DFT results

Crystal  Space group  Case  Theory  Remark  Result  experiment
orthorhombic ordered Zr0.5Ti0.5O2  Cmmm  -1.6% (100) biaxial strain  r²SCAN  -  calculated band gap 2.42 eV  unstrained Zr0.5Ti0.5O2 (alloy, Pbcn): band gap = 3.65 eV (diffuse reflectance at room temperature)
MoTe2  -  sheet  WC  -  work function 4.47 eV  -
rhombohedral TaCu  R-3m  -  WC  -  calculated band gap 0.00 eV  -
orthorhombic Pt3In3Sn2  Pmm2  -  PBEsol  -  density of states within about 0.2 eV of the Fermi level 0.349 states/eV per atom  -
B1 cadmium monoxide  -  -  rSCAN  -  volume 13.0 Å³ per atom  volume = 12.95 Å³/atom (diffraction)
rutile GeO2  P42/mnm  -  PBE+D3  -  energy relative to the P6222 structure -167.5 meV/atom  -
orthorhombic TaNb2BiO10  Amm2  -  r²SCAN  -  volume 17.6 Å³ per atom  -
rhombohedral ordered Ga0.5Al0.5P  R3m  -3.6% (0001) biaxial strain  PBEsol  -  volume 19.2 Å³ per atom  -
trigonal InScNAs  P3m1  -  LDA  without LO-TO splitting  highest zone-center phonon frequency 482 cm⁻¹  -
Sc6NiTe2  P-62m  -  PBEsol  -  volume 20.9 Å³ per atom  -
monoclinic bismuth antimonide  P21/m  -3% strain along the [001] axis, no transverse cell relaxation  PBE  doubtful  energy relative to the unstrained cell 10.19 meV/atom  -
orthorhombic TiWO5  Amm2  ε_[010] = -0.8%, uniaxial  BLYP  -  density of states within about 0.2 eV of the Fermi level 0.094 states/eV per atom; energy relative to the unstrained cell 0.733 meV/atom; uniaxial stress, positive in tension -2.254 GPa  -